Computed values

DFT-r2SCAN predicts that HfTiNb8 (#65) ((010) plane strained biaxially by +1.5%) has an electronic DOS in a window of about ±0.2 eV centered on the Fermi energy of 1.474 states/eV per atom.
AM05 predicts that TiTaWPt (P4mm) has a computed E_gap of 0.00 eV.
DFT-PBEsol predicts that TiRu2RhAl2 (#65) has a K_0 of 222 GPa.
DFT-PBEsol predicts that orthorhombic zinc silicon nitride (#33) ((001) plane strained biaxially by -1%) has a computed E_gap of 3.50 eV.
mBJ gives Ga3AlN4 (I-42m) (-1.5% uniaxial strain along [001]) a computed minimum vertical band gap of 3.435 eV. As measured, Ga3AlN4 (alloy, P63mc) has a band gap of 3.95 eV (film, 106 nm, 300 K, spectroscopic ellipsometry).
DD-RSH-CAM predicts that Mg2SSe (#166) has a computed E_gap of 3.21 eV.
DFT-PBEsol predicts that Au2AgZn (#225) (pressurized to 16 GPa) has a min. optical phonon freq. at Γ (imag. as negative) of 117.2 cm^-1.
HISS gives manganese monogermanide (#191) an electronic DOS in a window of about ±0.2 eV centered on the Fermi energy of 0.277 states/eV per atom, a spin polarisation in the vicinity of the Fermi level of 7.34 % and a highest spin moment of any atom of 4.284 Bohr magnetons. In experiments on MnGe (B20, P213), the ordered moment is 1.81 μB (for Mn, neutron powder diffraction).
rVV10 predicts that NaAg2BiCl6 (#146) (remark: doubtful: it includes the strain energy of another functional's geometry) has a formation enthalpy of -1.10 eV per atom.
HSE06+D3 predicts that alpha-platinum(IV) oxide (#164) has a min. optical phonon freq. at Γ (imag. as negative) of 543.9 cm^-1.
PET-OMAD-S (machine-learned potential) gives L12 Pt3Sn a highest phonon frequency at q = 0 for the cell used in the calculation of 175.5 cm^-1.
DFT (LDA) gives HfPt6Ga (P4/mmm) a computed E_gap of 0.00 eV.
DFT (LDA) gives MoSiSb (P4/nmm) an electronic DOS in a window of about ±0.2 eV centered on the Fermi energy of 0.714 states/eV per atom.
DFT-r2SCAN predicts that H4SnNBr3 (#146) has a min. optical phonon freq. at Γ (imag. as negative) of 38.14 cm^-1.
AM05 gives Pb2ZrNbO6 (#160) a volume per atom of 14.1 Å3/atom.
DFT-PBEsol gives Rb2SiP2 (#72) a min. optical phonon freq. at Γ (imag. as negative) of 55.02 cm^-1, a relative permittivity ε_r (electronic contribution, averaged over directions) of 5.601 and a directionally averaged long-wavelength refractive index of 2.367.
DFT-PBEsol gives ScGaN2 (R-3m) (+2% uniaxial strain along [0001], other dimensions held) a computed minimum vertical band gap of 2.697 eV.
PBEsol+SOC predicts that NiFe (#12) has a computed E_gap of 0.00 eV.
DFT-r2SCAN gives Zn5Pb (R32) a K_0 of 58 GPa.
SCAN gives LiAgPb2I6 (#146) (remark: doubtful: it includes the strain energy of another functional's geometry) a formation enthalpy of -0.86 eV per atom.
DFT-PBEsol gives K2InBiI6 (#148) a directionally averaged hole effective mass (harmonic mean) of 0.144 mₑ.
r2SCANh gives RbSnInBr4Cl2 (#5) ((001) plane strained biaxially by -1.6%) a computed E_gap of 3.06 eV.
DFT-r2SCAN predicts that TiMoZn4 (#216) has an electronic DOS in a window of about ±0.2 eV centered on the Fermi energy of 0.451 states/eV per atom, a direction-averaged Drude plasma frequency of 2.584 eV and a product of resistivity and electron mean free path, averaged over directions of 22.52 10⁻¹⁶ Ω m².
DFT-HSE06 gives K2PbHfTe4 (#10) (pressurized to 1 GPa) a longest Hf bond length in the first coordination shell of 2.952 angstrom and a (V − V_0)/V_0 of -3.227 %.
DFT-PBEsol gives Rb2AgZrOF5 (#107) a directionally averaged hole effective mass (harmonic mean) of 1.632 mₑ.
DFT-HSE06 gives Na2AuCuTe2 (#187) a computed minimum vertical band gap of 0.196 eV.
DFT-HSE06 predicts that LaGaSe2 (#6) (remark: doubtful: it includes the strain energy of another functional's geometry) has a formation enthalpy of -1.57 eV per atom.
DFT-HSE06 predicts that Fr5HBr4 (#87) has a computed E_gap of 3.54 eV.
DFT-r2SCAN predicts that SrPtZn (#194) (with the lattice vectors of BaPtZn) has a ⟨d_NN⟩ of 2.856 angstrom and an average nearest-neighbor distance at the 12-coordinate Sr site of 3.433 angstrom.
PBEsol+DMFT gives Co2AlSi2 (#164) (+1.5% equibiaxial strain in (10-10), other strain components zero) a largest persistent d-electron local moment in the paramagnet of 0.029 Bohr magnetons, a maximum instantaneous local moment of a d shell of 1.296 Bohr magnetons and a m*/m_band of 1.196.
DFT-HSE06 gives NbCoAg (#194) a magnetization M of 0.55 μB/atom.
DD-PBE0 predicts that chalcopyrite silver aluminum disulfide (-1% [001] uniaxial strain) has a computed E_gap of 3.40 eV. Experiment gives AgAlS2 (I-42d) a band gap of 3.19 eV (the energy of the direct band-edge exciton, at 300 K, by thermoreflectance spectroscopy, on a single crystal).